## In (No. 12)
DFT (PBEsol) results
volumetric mass density: 7.430 g/cm^3
average nearest-neighbor distance: 3.041 Å
lattice parameter a: 3.270 Å
cell length b: 5.440 Å
c lattice constant: 3.041 Å
conventional unit cell angle β: 108.4 °
measured: In (A6, tetragonal, I4/mmm): density = 7.28 g/cm³ (x-ray)

## nevskite (BiSe), ε_biax = -2.4% in the (0001) plane
PBE+D3(BJ) results
atomic volume: 28.5 Å³/atom
measured: unstrained BiSe (Fm-3m): volume = 26.87 Å³/atom (diffraction)

## MgZnO2 (No. 8)
DFT (PBEsol) results
hole effective mass m_h* harmonically averaged over directions: 1.032 m0

## KMgBO3 (No. 194)
MACE-MPA-0 (machine-learned potential) results
remark: without LO-TO splitting
maximum zone-center phonon frequency (no LO-TO splitting): 1112 cm-1

## RuCo2Al (No. 225)
MACE-MPA-0 (machine-learned potential) results
remark: without LO-TO splitting
maximum zone-center phonon frequency (no LO-TO splitting): 280 cm-1

## HgZnSTe (No. 156)
mBJ results
hole effective mass m_h* harmonically averaged over directions: 0.204 m0

## Fe5Co3PtNi (No. 38)
DFT (PBE) results
calculated bandgap: 0.00 eV

## NiO (Fm-3m), +0.75% biaxial strain in the (001) plane
DFT-LDA results
remark: not the ground state
net spin moment: 0.00 μ_B/atom

## Pb2SnSe3 (No. 164), pressurized to 4 GPa
MACE-MPA-0 (machine-learned potential) results
remark: without LO-TO splitting
maximum zone-center phonon frequency (no LO-TO splitting): 170 cm-1

## ZnPb3 (No. 225)
DFT-LDA results
N(E) within ~0.2 eV of E_F: 0.417 states/eV per atom
⟨v_F⟩: 11.88 10⁵ m/s

## LaYO3 (P3m1)
DFT (PBEsol) results
calculated bandgap: 3.96 eV

## CuGaOTe (No. 156)
DFT (PBEsol) results
lowest optical phonon frequency at Γ (imaginary shown as negative): -63.22 cm-1

## KTiH3 (Pm-3m)
DFT (PBE) results
remark: not the ground state; doubtful
N(E) within ~0.4 eV of E_F: 0.701 states/eV per atom

## BeHg2Zn (No. 4), -1.5% uniaxial deformation along [001]
DFT (PBEsol) results
atomic volume: 17.6 Å³/atom

## alpha-cristobalite SiO2, pressurized to 6 GPa
HSE06+D4 results
calculated lowest direct bandgap: 7.795 eV
measured: SiO2 (P42/mnm) at ambient pressure: optical gap = 8.75 eV (single crystal, 290 K, optical absorption threshold)

## GeSiN2O (No. 8), -3% axial strain along [100] at fixed cross-section
PBE+D3 results
remark: doubtful
hole effective mass m_h* harmonically averaged over directions: 4.148 m0

## Sr2LaRuO6 (No. 148), ε_biax = -3% in the (11-20) plane
DFT (PBE) results
net spin moment: 0.30 μ_B/atom

## Fe3GaC (Pm-3m), no spin
WC results
remark: doubtful
N(E) within ~0.4 eV of E_F: 1.232 states/eV per atom

## TaSiCSn (No. 156), pressurized to 20 GPa
WC results
atomic volume: 14.8 Å³/atom

## gaspéite (NiCO3), sheared by +1.5% between the [11-20] and [1-100] axes
mBJ results
net spin moment: 0.00 μ_B/atom

## W2MoO9 (No. 65), ε_biax = +1% in the (001) plane, all other strains zero
DFT (PBE) results
average nearest-neighbor distance: 1.923 Å
d_min(Mo–first shell): 1.915 Å
longest Mo bond length in the first coordination shell: 1.928 Å

## RbMnTe2 (No. 119), ε_biax = +1.5% in the (001) plane
DFT (PBEsol) results
atomic volume: 33.1 Å³/atom

## In2AsSb (No. 156)
r2SCANh results
remark: doubtful: the k-mesh, or the interpolation on it, may be too coarse
calculated lowest direct bandgap: 0.224 eV
measured: InAs0.50Sb0.50 (alloy, zinc blende, F-43m): band gap = 0.11 eV (film, 5 K, magneto-infrared transmission)

## Nd2CuO4 (No. 139), +4.5% uniaxial deformation along [100]
DFT (PBEsol) results
atomic volume: 13.0 Å³/atom
measured: unstrained Nd2CuO4 (I4/mmm): volume = 13.53 Å³/atom (diffraction)

## cubic BaTiO3, sheared by +3.38% between the [001] and [110] axes
rigid-ion Morse (force field) results
E(ε) − E(0): 5.970 meV atom⁻¹
shear stress: 4.414 GPa

## CoAg2Al2 (R-3m), spins ferromagnetic
LAK results
remark: doubtful: it includes the strain energy of another functional's geometry
ΔE_f: 0.02 eV/atom

## In4As3P (P-43m), +1.5% uniaxial strain along [001]
DFT (PBE) results
volumetric mass density: 5.163 g/cm^3
average nearest-neighbor distance: 2.630 Å
d_min(In–first shell): 2.607 Å
longest In bond length in the first coordination shell: 2.669 Å
average transverse strain: -0.523 %

## Cd8Se7Te (No. 12)
r2SCAN meta-GGA results
N(E) within ~0.4 eV of E_F: 0.255 states/eV per atom

## Pb4SnS2Te3 (No. 12), ε_biax = +0.5% in the (001) plane
PET-OMat-S (machine-learned potential) results
E(ε) − E(0): 0.373 meV atom⁻¹
average in-plane normal stress (+ tensile, − compressive): 0.385 GPa

## GaAl2N3 (No. 164), ε_biax = +3.6% in the (10-10) plane, all other strains zero
DFT-LDA results
E(ε) − E(0): 42.95 meV atom⁻¹
average in-plane normal stress (+ tensile, − compressive): 20.82 GPa

## CrAl5 (No. 182), ε_biax = +1.5% in the (0001) plane, all other strains zero
MACE-MPA-0 (machine-learned potential) results
E(ε) − E(0): 4.065 meV atom⁻¹
average in-plane normal stress (+ tensile, − compressive): 2.815 GPa

## NbTi3O8 (C2/m), -1.2% biaxial strain in the (001) plane
DFT (PBE) results
lattice parameter a: 9.300 Å
cell length b: 5.913 Å
c lattice constant: 4.774 Å
volumetric mass density: 4.612 g/cm^3
average nearest-neighbor distance: 1.976 Å
d_min(Nb–first shell): 1.994 Å